Calculated properties

crystal, symmetry, system, observed, functional, remark, magnetic moment per atom [μ_B/atom]
orthorhombic Zn3Co2Cr, Cmmm, -, -, r²SCAN, -, 1.0
tetragonal Ag3Ni2, I4/mmm, -, -, rev-vdW-DF2, -, 0.2
FeB-type MnB, -, +1.5% uniaxial strain along [010], unstrained MnB (Pnma): saturation moment per atom 0.96 μB, LDA, -, 0.8
tetragonal AgCo4Ti5, P4/mmm, -, -, r²SCAN, doubtful, 0.5
Sc4CoPt3, Pmm2, -, -, PBEsol, -, 0.0
orthorhombic AlCoRh, Fmmm, -, -, PBEsol, -, 0.6
hexagonal CoMnGe, P6_3/mmc, -1.5% uniaxial strain along [11-20], unstrained CoMnGe (P63/mmc): net moment 0.927 μB/atom, PBEsol, -, 0.9
monoclinic GaCoMn4, C2/m, -, -, PBEsol, doubtful, 0.4
orthorhombic Cu4Ni3Co, Cmm2, -, -, r²SCAN, -, 0.4
BaMn2As2O, P4/mmm, spins parallel, -, LDA, -, 1.0
MnRh2WO8, Cmmm, -, -, r²SCAN, -, 0.3
tetragonal Pd9Mn2Zr, P4/mmm, +1.2% uniaxial strain along [100], -, OFR2, -, 0.7
orthorhombic CrVB4, Pmma, on the lattice of VWB4, -, HSE12s, -, 0.5
MnCo4In3, R-3m, -, -, r²SCAN, -, 0.9
CoMnNi4, Pm, on the lattice of CoPtNi4, -, PBEsol, -, 1.2
monoclinic TlMoOCl4, C2, +1% uniaxial strain along [001], -, HSE06, -, 0.1
cubic SnCo7, Fm-3m, +1.6% uniaxial strain along [110], -, LAK, -, 1.5
orthorhombic Ga2CoGd, Cmmm, -, -, r²SCAN, -, 1.8
Ti3Cu4, I4/mmm, -, -, PBEsol, -, 0.1
orthorhombic TbOF, Cmme, -, -, PBEsol, -, 0.0
orthorhombic Ni5Co7, Pmm2, +3% uniaxial strain along [001], -, r²SCAN, -, 1.3
Fe2PtNiN, P4/mmm, at 10 GPa, -, r²SCAN, -, 1.3
tetragonal CoFe6Si7, P4/mmm, -, -, MS-PBEl, -, 0.1
monoclinic InFeY, C2/m, -, -, LDA, -, 0.1
RuAuF6, P-31c, -, -, r2SCAN+D3(BJ), -, 0.4
tetragonal Ni15CoFe4, P4/mmm, "-3% uniaxial strain along [110], other dimensions held", -, HISS, -, 1.4
tetragonal CoIrFe4Si2, P-4m2, -, -, BLYP, -, 1.2
RuTi2O6, P312, "+1.5% biaxial strain in the (0001) plane, other dimensions held", -, PBEsol, -, 0.2
rhombohedral InMoMg2O6, R3, "+2% biaxial strain in the (0001) plane, other dimensions held", -, PBEsol, -, 0.1
tetragonal MoLi2NaO4, I-42m, -, -, r2SCAN-L, -, 0.1
cubic Al2Pu, Fd-3m, -, -, WC, not the ground state, 1.8
tetragonal Al2Pt3Co, P4mm, -, -, r²SCAN, doubtful, 0.2